{"formula": "monoclinic bismuth disulfide (BiS2)", "sg": "C2/m", "xc": "HSE06+D3", "calculated E_gap [eV]": 1.62, "observed": "optical gap 1.1 eV (at an unstated temperature, by UV-Vis-NIR spectroscopy)"}
{"formula": "AuGaTeS", "sg": "Cc", "xc": "HSE06", "calculated E_gap [eV]": 2.08}
{"formula": "tetragonal AgCd2AlSe4", "sg": "I-42m", "xc": "HSE06", "calculated E_gap [eV]": 1.85}
{"formula": "rhombohedral Ga2SbP", "sg": "R3m", "xc": "HSE06", "remark": "without spin-orbit coupling", "calculated E_gap [eV]": 0.12}
{"formula": "tetragonal MgZnS2", "sg": "P-4m2", "xc": "HSE06", "calculated E_gap [eV]": 3.86}
{"formula": "langasite-type STGS", "xc": "DD-RSH-CAM with spin-orbit coupling", "calculated E_gap [eV]": 7.76}
{"formula": "trigonal CsAl(SeO4)2", "sg": "P-3", "xc": "HSE06", "calculated E_gap [eV]": 5.88}
{"formula": "orthorhombic Nb3Cl7", "sg": "Cmce", "case": "start: r²SCAN", "xc": "GW (G0W0@r²SCAN)", "calculated E_gap [eV]": 1.85}
{"formula": "monoclinic Zn3TeSe2", "sg": "Cc", "xc": "r²SCANh", "calculated E_gap [eV]": 2.29}
{"formula": "hexagonal BaCuGa", "sg": "P63/mmc", "xc": "r2SCAN", "calculated E_gap [eV]": 0.00}
{"formula": "monoclinic BaSnS2", "sg": "P21/c", "xc": "r²SCAN+rVV10", "calculated E_gap [eV]": 1.96, "observed": "band gap 2.4 eV (monoclinic)"}
{"formula": "orthorhombic Ba2GaGe", "sg": "Amm2", "xc": "r2SCAN", "calculated E_gap [eV]": 0.00}
{"formula": "tetragonal SmZnAsO", "sg": "P4/nmm", "xc": "HSE06", "remark": "4f levels left out", "calculated E_gap [eV]": 1.77, "observed": "band gap 1.9 eV (optical)"}
{"formula": "orthorhombic Y2Co5B4", "sg": "Fmmm", "xc": "r2SCAN", "calculated E_gap [eV]": 0.00}
{"formula": "FeIn(BO3)2", "sg": "R-3", "xc": "r²SCAN+U", "calculated E_gap [eV]": 2.62}
{"formula": "orthorhombic Na5YO4", "sg": "Immm", "xc": "HSE06", "calculated E_gap [eV]": 3.54}